| Crystal | Symmetry | Case | lab value | Theory | Remark | Result |
|---|---|---|---|---|---|---|
| 3C-GeC | - | - | - | WC | - | volume 12.0 Å³/atom |
| Ta2O5 | Pmmn | uniaxially strained by +0.75% along [010] | unstrained Ta2O5 (Pmmm): volume 12.73 Å³/atom (diffraction) | PET-OMAD-S (machine-learned potential) | doubtful | volume 13.8 Å³/atom |
| B3NP2 | P3m1 | - | - | revTPSS | - | hole mass (harmonic mean over directions) 0.355 m_e |
| hexagonal Na3Sb | - | biaxial ε_∥ = +1.5%, (0001) plane | - | WC | - | lowest optical phonon at the zone centre (negative if imaginary) 47.17 cm⁻¹ |
| Ta2NbW2C5 | C2/m | - | - | optB88-vdW | doubtful: it includes the strain energy of another functional's geometry | energy of formation -0.38 eV/atom |
| 21R-SiC | - | uniaxially strained by +1% along [0001] | - | MEAM (force field) | - | energy relative to the unstrained cell 1.485 meV/atom; uniaxial stress, positive in tension 4.576 GPa |
| FeCoB | Ima2 | -3% biaxial strain in the (001) plane | - | PBE | - | longest distance from Fe to its first shell of neighbours 2.734 Å; strain normal to the (001) plane 2.627 % |
| K3CO3F | R-3c | - | - | PBE | - | computed band gap 3.90 eV |
| WTiO4 | P21/c | - | - | MACE-MPA-0 (machine-learned potential) | without LO-TO splitting | top optical phonon 630 cm-1 |
| CdO | F-43m | - | CdO (phase not stated): smallest direct gap 2.28 eV (100 K, thermoreflectance) | r2SCAN | doubtful: the gap is so narrow that the bands may be crossed or inverted | computed smallest direct gap 0.043 eV |
| Pb3Ge3WO12 | R3 | biaxial ε_∥ = +1%, (0001) plane | - | PBEsol | - | strain normal to the (0001) plane -0.740 % |
| Ba4SbNbS8 | C2/m | uniaxially strained by -1.2% along [010] | - | PBE | - | lattice constant a 16.64 Å; lattice constant b 4.903 Å; lattice constant c 10.06 Å; density 4.333 g/cm³; mean transverse strain 0.253 % |
| GeF2 | P212121 | - | volume 16.73 Å³/atom (diffraction) | PBEsol | doubtful | volume 16.2 Å³/atom |
| Sn2GeC5 | P3m1 | - | - | PBE | - | computed band gap 0.00 eV |
| vacancy-ordered double perovskite Cs2SnCl6 | - | - | optical gap 4.39 eV (powder, UV-vis absorption edge) | HSE06@PBE | - | computed smallest direct gap 4.040 eV |
| La2YAlO6 | P-6m2 | - | - | r2SCAN | doubtful | mean electron mass 0.80 m_e |